First-principles data

HSE06@PBE run on Al5GaP6 (space group P31m) finished: calculated electronic band gap = 2.46 eV
GW (G₀W₀@PBE) run on In2Ga2SSe3 (space group P3m1), +2% biaxial strain in the (0001) plane (remark: doubtful: the step to a band edge, which was taken from another method's bands, may not hold here) finished: calculated electronic band gap = 0.24 eV
GGA-PBEsol run on monoclinic NbTaY2O8 (space group C2, monoclinic), +1% biaxial strain in the (001) plane finished: calculated electronic band gap = 3.64 eV
HSE06@PBE run on monoclinic Li4H3O3I (space group P2_1/m, monoclinic), on the lattice of Li4H3O3Br finished: calculated electronic band gap = 5.79 eV
HSE06@PBE run on BiSb3Se2Te4, sheet, +0.5% biaxial strain in its plane finished: calculated electronic band gap = 1.03 eV
GGA-PBE run on monoclinic HfO2 (space group P2_1/c, monoclinic), at 7.5 GPa finished: calculated electronic band gap = 4.15 eV [measured: HfO2 (monoclinic, P21/c) at ambient pressure: band gap = 6.0 eV (approximate)]
DFT-LDA run on MgZn4O5 (space group I-4m2) finished: calculated electronic band gap = 1.04 eV [measured: Mg0.2Zn0.8O (wurtzite, P63mc): band gap = 3.58 eV (film, 300 K, UV-Vis transmittance and reflectance)]
PBE+D3(BJ) run on cubic Bi2Zn3 (space group Pn-3m, cubic), at 1.5 GPa finished: calculated electronic band gap = 0.00 eV